Computed values

RuSi (P4/nmm) by DFT (PBEsol) => density 8.233 g/cm³, mean distance to the nearest neighbour 2.394 Å, lattice constant a 3.077 Å, lattice constant c 5.503 Å, mean distance from the Ru site to its 6 nearest neighbours 2.504 Å; vs experiment: RuSi (cubic): density = 8.246 g/cm³
tetragonal Co2RuScC (P4/mmm), under biaxial strain of +2% in the (001) plane by DFT (PBEsol) => density of states within about 0.2 eV of the Fermi level 0.418 states/eV per atom, spin polarisation near the Fermi level -45.77 %, largest spin moment on one atom 0.550 μB, energy relative to the unstrained cell 13.65 meV/atom, mean in-plane stress, positive in tension 9.113 GPa
PtSnS (Pca21) by r2SCAN meta-GGA => electron effective mass 0.22 electron masses
Al5As4Sb (I-4), -0.8% uniaxial strain along [001] by DFT (PBEsol) (remark: without LO-TO splitting) => highest zone-center phonon 349 cm⁻¹
tetragonal Mo3V5 (P4/mmm), fixed Ta5Mo3 cell by HSE06 hybrid DFT => computed band gap 0.00 eV
hexagonal GaPt2Al4Si (P-6m2) by HSE06 hybrid DFT => density of states within about 0.2 eV of the Fermi level 0.253 states/eV per atom
cubic ScLiC (F-43m), +1% strain applied along the [111] axis by DFT (PBEsol) (remark: doubtful) => mean electronic relative permittivity 11.51, long-wavelength refractive index (mean over directions) 3.393
tetragonal PbHfSi2O8 (I-4m2) by DFT (PBEsol) (remark: without LO-TO splitting) => highest zone-center phonon 974 cm⁻¹
tetragonal Ag2FePd3 (P4/mmm) by HSE06 hybrid DFT => magnetic moment 0.69 μB per atom
stannite-type AZTS, under biaxial strain of +0.5% in the (001) plane by PET-OMAD-S (machine-learned potential) => volume 22.3 Å³ per atom
Sc4Sb2AsTe (Cmmm), on the lattice of Sc4Bi2AsTe by r2SCAN meta-GGA => lowest optical phonon at the zone centre (negative if imaginary) 76.53 cm⁻¹
orthorhombic AuCs2As (Cmcm), under biaxial strain of +0.75% in the (001) plane by HSE06 hybrid DFT => computed smallest direct gap 1.603 eV
tetragonal Mo5Ti3 (P4mm) by PET-MAD-S 1.6 (machine-learned potential) (remark: without LO-TO splitting) => highest zone-center phonon 264 cm⁻¹
trigonal Be2Cd2STe3 (P3m1) by HISS => computed smallest direct gap 1.527 eV
tetragonal ZnCd2S2Te (I-4m2) by SevenNet-l3i5 (machine-learned potential) => shear modulus (Hill average) 15.38 GPa, Young's modulus (Hill average) 41.90 GPa, elastic constant C11 73.17 GPa, elastic constant C12 31.59 GPa, elastic constant C13 44.62 GPa, elastic constant C33 67.40 GPa
tetragonal ZrS (zirconium monosulfide) (P4/nmm), under biaxial strain of -1% in the (001) plane by DFT (PBEsol) => volume 17.1 Å³ per atom; vs experiment: unstrained ZrS (P4/nmm): volume = 19.88 Å³/atom (diffraction)
tetragonal MgBaAsCl (P4/nmm) by DFT (PBEsol) => bulk modulus 38 GPa
orthorhombic Ni3S (Cmcm) by BEEF-vdW => density of states within about 0.2 eV of the Fermi level 1.013 states/eV per atom
Lu6P3TeSe2 (C2/m) by HSE06 hybrid DFT => volume 22.6 Å³ per atom
rhombohedral IrCoSi4 (R-3m) by HSE06 hybrid DFT => lowest optical phonon at the zone centre (negative if imaginary) 95.40 cm⁻¹
rhombohedral Pb3Be2S3Se2 (R-3m) by HSE06 hybrid DFT => volume 21.2 Å³ per atom
Ag2B2SSe3 (C2) by TM => volume 17.7 Å³ per atom
rhombohedral Ge5Si3 (R3m) by HSEsol => lowest optical phonon at the zone centre (negative if imaginary) 62.75 cm⁻¹
tetragonal PtTi2 (I4/mmm) by rev-vdW-DF2 => bulk modulus 169 GPa
γ-trisilicon tetranitride, under biaxial strain of +3% in the (111) plane by AM05 => lowest optical phonon at the zone centre (negative if imaginary) 292.5 cm⁻¹
monoclinic SnGeSSe (Cm) by AFQMC => cohesive energy 3.603 eV/atom
Nb5Mo3 (P4/mmm) by DFT (PBEsol) => density of states within about 0.2 eV of the Fermi level 0.730 states/eV per atom
monoclinic NiZnK4Se4 (C2/m) by HSE06 hybrid DFT => volume 27.3 Å³ per atom
LaCuIn (P63/mmc) by MACE-MPA-0 (machine-learned potential) => shear modulus (Hill average) 26.75 GPa, Young's modulus (Hill average) 67.97 GPa, elastic constant C11 107.0 GPa, elastic constant C12 48.44 GPa, elastic constant C13 32.46 GPa, elastic constant C33 48.70 GPa
tetragonal Ga4SbPBi2 (I-4) by MACE-MPA-0 (machine-learned potential) => bulk modulus 51 GPa
rhombohedral Cu3Ir4 (R3), at 10 gigapascals by r2SCAN meta-GGA => lowest optical phonon at the zone centre (negative if imaginary) 107.0 cm⁻¹
Pt4AgTiCu4 (Pmmm), -3% biaxial strain in the (100) plane by EAM (force field) (remark: doubtful: it relaxed to a cell whose proportions differ from the given one's by over 8%) => volume 13.5 Å³ per atom